DFT results

We ran PET-OMat-S (machine-learned potential) on PtCoRh₄Al₆ [Amm2, #38] and found that its volume is 13.4 Å³/atom.
When ZrVCuAgGa₄ [Pmm2, #25] is calculated with HSE06 (remark: doubtful: the cells may be in different spin or electronic states, so their differences needn't come from the stated change), the volume is 16.0 Å³/atom.
When Ca₂Pd₂Al₄SiGe [Amm2, #38] is calculated with rMS-RPBEl, the volume is 19.1 Å³/atom.
We ran PBEsol on Co₄Hf₂SiGe₃ [Amm2, #38] (remark: doubtful: it relaxed to a cell whose proportions differ from the given one's by over 8%) and found that its volume is 13.8 Å³/atom.
We ran PET-OMat-S (machine-learned potential) on Ba₂CdP₂ [Ibam, #72] and found that its volume is 31.4 Å³/atom.
We ran PBEsol on Pb₁₀Mg₂Te₅Se₆S [I4mm, #107] and found that its volume is 29.3 Å³/atom.
We ran HSE06 on SrAgSBr [P4/nmm] and found that its volume is 26.2 Å³/atom.
We ran HSE06+D3 on PtSeS [P2/m, #10] and found that its volume is 20.5 Å³/atom.
We ran r²SCAN on PdAuIn₂ [P3̄m1, #164] and found that its volume is 21.2 Å³/atom.
We ran r²SCAN on SrSeO4 [P21/c] and found that its volume is 14.6 Å³/atom. Experimentally, SrSeO4 (P21/c) has a volume of 14.52 Å³/atom (diffraction).
When Co₂PdNi₂ [R3̄m, #166] is calculated with r²SCAN, the volume is 11.6 Å³/atom.
We ran r²SCAN on Ge₄C [C2/m, #12] and found that its volume is 18.0 Å³/atom.
We ran PBEsol on Cd₂ZnSe₂Te [Cm, #8] and found that its volume is 28.2 Å³/atom.
When Y₆MoSb₂ [P6̄2m, #189] is calculated with r²SCAN, the volume is 28.1 Å³/atom.
When La3Y3P2S4 [Cm] is calculated with r²SCAN, the volume is 24.0 Å³/atom.
When Zr₂VS₄Te₂ [Cm, #8] is calculated with rVV10, the volume is 25.5 Å³/atom.
When Ba2Ir3RhGa10 [Cm] is calculated with HSE06, the volume is 20.4 Å³/atom.
We ran r²SCAN on TaVMo [Imma, #74] and found that its volume is 15.9 Å³/atom.
When Co2RhAg2Al5 [Amm2] is calculated with r²SCAN, the volume is 14.4 Å³/atom.
When CsBaTeF [P4/nmm, #129] is calculated with PBEsol, the volume is 32.7 Å³/atom.
When Li₃Ca₂Sc₃ [Amm2, #38] is calculated with LDA, the volume is 23.6 Å³/atom.
We ran r²SCAN on BaPdGe [P213] and found that its volume is 26.3 Å³/atom.
We ran PET-OMat-S (machine-learned potential) on Cr₂C (dichromium carbide) [R3̄m, #166] and found that its volume is 9.8 Å³/atom.
When Cd2SnGeAs4 [P-42m] is calculated with PET-OMAD-S (machine-learned potential), the volume is 26.6 Å³/atom.
When Nb₆Mo₂CoNi₃Cu₄ [Fmm2, #42] is calculated with r²SCAN, the volume is 14.4 Å³/atom.
We ran r²SCAN on NiPt [I4₁/amd, #141] and found that its volume is 13.1 Å³/atom.
We ran SevenNet-0 (machine-learned potential) on Sn₃Se₄ [C2/m, #12] and found that its volume is 29.0 Å³/atom.
We ran r²SCAN on MgHf₂Ni₄Al [P3̄m1, #164] and found that its volume is 14.6 Å³/atom.
When Cs2AgPbCl6 [Fm-3m] is calculated with PBEsol, the volume is 29.8 Å³/atom.
When Cu₁₂InGaSn₂ [P6̄m2, #187] is calculated with r²SCAN, the volume is 13.5 Å³/atom.
We ran r2SCAN+SOC on ZrAgAl [Cmcm] and found that its volume is 18.4 Å³/atom.
When Pt3SO3 [R-3c] is calculated with SevenNet-l3i5 (machine-learned potential), the volume is 14.3 Å³/atom.